Simulation summary

When Heusler ZrAu2In in Fm-3m is calculated with r²SCAN, the volume per atom is 19.4 Å³ per atom. In experiments on ZrAu2In (Fm-3m), the volume is 19.05 Å³/atom (diffraction).

When Al7P3As2Sb2 in R3m is calculated with PET-OMat-S (machine-learned potential), the modulus of rigidity (Hill average) is 36.02 GPa, the Hill Young's modulus EH is 91.03 GPa, the C11 is 114.9 GPa, the C12 is 38.02 GPa, the C13 is 34.64 GPa and the C33 is 134.2 GPa.

We ran vdW-DF3-opt1 on the Mo-Pt-Au compound MoPt2Au2 in P-3m1 (+2% [1-100] uniaxial strain) and found that its DOS within ~0.2 eV of EF is 0.854 states/eV per atom, its total energy per atom referenced to zero strain is 2.064 meV per atom and its stress along the uniaxial loading direction (positive for tension) is 2.189 GPa.

We ran EAM (force field) on the Pt-Pd-Au compound Pt4Pd5Au3 in Cm and found that its modulus of rigidity (Hill average) is 47.15 GPa, its Hill Young's modulus EH is 131.7 GPa, its highest zone-center phonon frequency of the computed cell is 199.2 1/cm, its ΔH_mix relative to PtPd2 (P-3m1) and PtAu2 (P-3m1) is -10.75 meV per atom, its νH is 0.397 and its polycrystalline longitudinal sound velocity is 3.997 km s⁻¹.